When PtRhCo$_{2}$ in R-3m is calculated with DFT (PBEsol) (remark: doubtful), the magnetic moment per atom is 1.10 μB per atom.

We ran SevenNet-l3i5 (machine-learned potential) on CaPbNb$_{2}$O$_{6}$ in P4/mmm and found that its K$_{0}$ is 162 GPa.

We ran MACE-MPA-0 (machine-learned potential) on Mo$_{2}$NbN$_{3}$ in P-6 (+1.5% strain along the [0001] axis, no transverse cell relaxation) and found that its E$_{strained}$ − E$_{unstrained}$ is 2.763 meV atom⁻¹ and its axial stress under uniaxial loading (tensile positive) is 5.231 GPa.

We ran DFT (r2SCAN) on nickel chromate in Cmcm (-0.5% axial strain in the [100] direction) and found that its unit cell dimension a is 5.442 Å, its unit-cell parameter b is 8.174 Å, its lattice constant c is 6.121 Å, its density is 4.261 g/cm^3, its mean NN distance is 1.713 Å and its smallest first-neighbour distance of nickel is 1.976 Å. In the lab, NiCrO4 (Cmcm) shows a = 5.484, b = 8.22 Å (powder, X-ray diffraction, on the paper's own axes).

When YBiIn$_{2}$O$_{6}$ in P-3m1 ((0001) plane strained biaxially by +4.5%) is calculated with HSE06@PBE, the calculated lowest direct bandgap is 3.788 eV.

We ran DFT (r2SCAN) on cobalt aluminide in Cm (remark: doubtful: it includes the strain energy of another functional's geometry) and found that its formation energy is -0.31 eV/atom. Experimentally, CoAl (Pm-3m) has a formation enthalpy of -26 kcal/mol (298 K).

When titanium dioxide in Pbcn (lattice fixed to that of GeO$_{2}$) is calculated with DFT (PBEsol) (remark: without LO-TO splitting), the ω$_{max}$(Γ) is 900 cm⁻¹. Measurements on unstrained TiO2 (rutile, P42/mnm) find a highest zone-centre phonon of 826 cm⁻¹ (B2g, highest Raman-active mode).

When HgCd3S2Se2 in P3m1 is calculated with DFT (r2SCAN), the atomic volume is 27.3 Å³/atom.

We ran rSCAN on Ga$_{2}$AlAsSb$_{2}$ in Imm2 (remark: doubtful: it includes the strain energy of another functional's geometry) and found that its formation energy is -0.31 eV/atom.

We ran rSCAN on PdCo$_{3}$ in R-3m (-2.25% biaxial strain in (0001), no Poisson relaxation) and found that its magnetic moment per atom is 1.47 μB per atom.

We ran MACE-MPA-0+D3(BJ) (machine-learned potential) on KScHf$_{2}$O$_{6}$ in P4/mmm (remark: without LO-TO splitting) and found that its ω$_{max}$(Γ) is 872 cm⁻¹.

When CrWN$_{2}$ in P-6m2 is calculated with r2SCAN+rVV10, the calculated band gap is 0.00 eV.

When KAuBrI in R3m (under an applied pressure of 1.5 GPa) is calculated with HSEsol, the calculated lowest direct bandgap is 1.174 eV.

When PbSiGe$_{2}$ in Cm (ordered, space group P1, 50% unlike pairs) is calculated with DFT (r2SCAN), the calculated band gap is 0.00 eV.

We ran MACE-MPA-0 (machine-learned potential) on InScO$_{3}$ in R-3 and found that its K$_{0}$ is 162 GPa.

When H$_{2}$InTiO$_{4}$ in Pm is calculated with DFT (PBE), the formation energy is -1.74 eV/atom.

When SnSiGe$_{2}$ in R3m (-0.8% axial strain in the [0001] direction) is calculated with PET-MAD-S 1.6 (machine-learned potential), the E$_{strained}$ − E$_{unstrained}$ is 0.559 meV atom⁻¹ and the axial stress under uniaxial loading (tensile positive) is -0.872 GPa.

We ran DFT (PBEsol) on Eu$_{2}$SnTiO$_{6}$ in P4/mmm and found that its magnetic moment per atom is 1.37 μB per atom.

When La$_{2}$CuVO$_{6}$ in P4/mmm is calculated with DFT (PBEsol), the atomic volume is 11.6 Å³/atom.

When kesterite CZTS ((001) plane strained biaxially by -1.6%) is calculated with DFT (r2SCAN), the unit cell dimension a is 5.326 Å, the lattice constant c is 11.03 Å, the density is 4.662 g/cm^3, the mean NN distance is 2.313 Å, the smallest first-neighbour distance of sulfur is 2.289 Å and the distance from sulfur to the furthest atom in its first coordination sphere is 2.430 Å. In experiments on unstrained Cu2ZnSnS4 (kesterite, I-4), a = 5.428, c = 10.864 Å (powder, stoichiometric, quenched from 750 C, neutron diffraction). In experiments on unstrained Cu2ZnSnS4 (tetragonal, I-4), the density is 4.6 g/cm³.

We ran PET-MAD-S 1.6+D3(BJ) (machine-learned potential) on GaScAl$_{2}$O$_{6}$ in R3 and found that its atomic volume is 9.5 Å³/atom.

When delafossite copper tantalum nitride in R-3m ((10-10) plane strained biaxially by +1.6%) is calculated with GLLB-SC, the directional harmonic mean hole mass ⟨1/m$_{h}$*⟩⁻¹ is 0.447 mₑ.

We ran DFT (PBE) on Ce$_{2}$HfO$_{6}$ in Immm and found that its directional harmonic mean hole mass ⟨1/m$_{h}$*⟩⁻¹ is 1.575 mₑ.

We ran HSE06@PBE on strontium sulfide in Fm-3m (lattice fixed to that of SrSe) and found that its calculated band gap is 3.74 eV. As measured, unstrained SrS (Fm-3m) has a band gap of 4.32 eV (an indirect gap, at an unstated temperature).